DFT results

Experiment gives CaS (Fm-3m) a formation enthalpy of -480 kJ/mol (298 K). When rock-salt calcium sulfide [Fm-3m] is calculated with GGA-PBEsol, the formation energy is -2.21 eV/atom.
When CaMg2Sb2 [P-3m1] is calculated with GGA-PBEsol, the formation energy is -0.72 eV/atom.
When AlCNTi [R3m] is calculated with GGA-PBEsol, the formation energy is -0.90 eV/atom.
We ran GGA-PBEsol on GeTiY [P4/nmm] and found that its formation energy is -0.76 eV/atom.
We ran SevenNet-l3i5 (machine-learned potential) on L12 Pd3Pt and found that its formation energy is -0.03 eV/atom.
When L10 NiCu [P4/mmm] is calculated with GGA-PBE, the formation energy is 0.05 eV/atom.
When Ge2PtW [Fm-3m] is calculated with GGA-PBE, the formation energy is 0.21 eV/atom.
We ran GGA-PBE on HfWAlC [P-6m2] (remark: doubtful: it includes the strain energy of another functional's geometry) and found that its formation energy is -0.44 eV/atom.
When TaWMo2 [P2/m] is calculated with GGA-PBEsol, the formation energy is -0.09 eV/atom.
When Mo3Nb [Cmmm] is calculated with PET-MAD-S 1.6 (machine-learned potential), the formation energy is -0.03 eV/atom.
As measured, AlNi (β, Pm-3m) has a formation enthalpy of -118.5 kJ/mol, or -0.6141 eV/atom. When AlNi [R-3m] is calculated with GGA-PBEsol, the formation energy is -0.42 eV/atom.
We ran GGA-PBE on InBP2 [P3m1] and found that its formation energy is 0.15 eV/atom.